* Mn<sub>3</sub>Ga<sub>2</sub>Al<sub>2</sub> (C2/m), (100) facet, 8.1 Å thick: r²SCAN theoretical band gap E<sub>g</sub> 0.00 eV
* Mg<sub>5</sub>Zn<sub>7</sub>Ge<sub>6</sub>O<sub>24</sub> (P1): DD-RSH-CAM+SOC theoretical band gap E<sub>g</sub> 6.91 eV
* Fe2CoPt (I-4m2), (100) surface, 3.6 Å film: HSE theoretical band gap E<sub>g</sub> 0.00 eV
* PdNi4 (I4/m), (110) surface, 8.0 Å film: HSE theoretical band gap E<sub>g</sub> 0.00 eV
* AlBN2 (R3m), (11-20) surface, 5.7 Å film: GW (G₀W₀@r2SCAN) theoretical band gap E<sub>g</sub> 4.79 eV
* BaCuAs (I41md), (110) surface, 4.7 Å film: HISS theoretical band gap E<sub>g</sub> 0.82 eV
* TiRuP (P-62m): GGA-PBEsol theoretical band gap E<sub>g</sub> 0.00 eV [expt.: band gap 0 eV (C22 (Fe2P type), a metal, no gap)]
* CoRhTe2Br2 (Pm): HSE theoretical band gap E<sub>g</sub> 1.42 eV
* CdHg<sub>2</sub>SeTe<sub>2</sub> (Cmc2<sub>1</sub>), (100) facet, 20.2 Å thick: HISS+SOC theoretical band gap E<sub>g</sub> 1.09 eV
* Mn<sub>2</sub>Fe<sub>3</sub>Pt<sub>2</sub>Ni<sub>3</sub> (P4mm), (110) facet, 7.3 Å thick: HSE (remark: not the ground state) theoretical band gap E<sub>g</sub> 0.00 eV
* In<sub>2</sub>GaSb<sub>3</sub> (Imm2), (010) facet, 6.8 Å thick: LDA (remark: doubtful: the gap is so narrow that the bands may be crossed or inverted) theoretical band gap E<sub>g</sub> 0.05 eV
* Sc<sub>2</sub>ZrO (P6<sub>3</sub>/mmc): HSE theoretical band gap E<sub>g</sub> 0.00 eV
* SrIn5 (P6/mmm): GGA-PBEsol theoretical band gap E<sub>g</sub> 0.00 eV
* CsK<sub>2</sub>At<sub>3</sub> (P-3m1): HSE theoretical band gap E<sub>g</sub> 3.86 eV
* ordered PbS<sub>0.75</sub>Se<sub>0.25</sub> (Pmmn), (001) facet, 16.8 Å thick: HSE theoretical band gap E<sub>g</sub> 1.48 eV
* Pd<sub>6</sub>Cu<sub>2</sub>Ge (C2/m): HISS theoretical band gap E<sub>g</sub> 0.00 eV
* CaLaSi2, (001) film, about 13 Å thick (on the ordered crystal's own axes): GGA-PBEsol theoretical band gap E<sub>g</sub> 0.00 eV
* MoRuAl (I4mm), (110) facet, 4.2 Å thick: r2SCAN+SOC theoretical band gap E<sub>g</sub> 0.00 eV
* Ti<sub>5</sub>PtZn<sub>2</sub> (I4/mmm), (100) facet, 7.6 Å thick: HSE theoretical band gap E<sub>g</sub> 0.00 eV
* Bi<sub>2</sub>Te<sub>3</sub> (R3m), sheet, 2-layer stack: GW (G₀W₀@r2SCAN) theoretical band gap E<sub>g</sub> 1.05 eV [expt.: Bi2Te3 (rhombohedral tetradymite, R-3m): band gap 0.14 eV (film, 10 layers, 300 K, ARPES)]
* BaZrNb<sub>2</sub>O<sub>8</sub> (P-3m1), (11-20) facet, 8.8 Å thick: HLE16 theoretical band gap E<sub>g</sub> 0.00 eV
* Rb<sub>2</sub>CdO<sub>2</sub> (Pbcn), (001) facet, 9.4 Å thick: HSEsol theoretical band gap E<sub>g</sub> 2.43 eV
* Fe4Pt5Ni (P4/mmm): HSE theoretical band gap E<sub>g</sub> 0.00 eV
* CaRuNiSi<sub>2</sub> (I-4m2): BEEF-vdW theoretical band gap E<sub>g</sub> 0.00 eV
* FeNbGe2 (P4/nmm): HSE theoretical band gap E<sub>g</sub> 0.00 eV
* BeCdSnPbAs<sub>4</sub> (C2): HSE theoretical band gap E<sub>g</sub> 0.34 eV
* LiSnAs (R-3m), (10-11) facet, 14.4 Å thick: HSE theoretical band gap E<sub>g</sub> 0.71 eV
* CsBF<sub>4</sub> (Pnma): HSE theoretical band gap E<sub>g</sub> 9.81 eV
* SrLaCoH<sub>6</sub> (F-43m), (110) facet, 10.3 Å thick: HISS (remark: doubtful) theoretical band gap E<sub>g</sub> 0.59 eV
* VPdAu (C2/c): PBEsol+DMFT theoretical band gap E<sub>g</sub> 0.00 eV
* Y<sub>3</sub>Pt<sub>2</sub>Ni (P2<sub>1</sub>/m), (010) facet, 8.7 Å thick: HISS theoretical band gap E<sub>g</sub> 0.00 eV
* FeCo4Ni8 (C2/m), (001) surface, 10.1 Å film: PBEsol+DMFT theoretical band gap E<sub>g</sub> 0.00 eV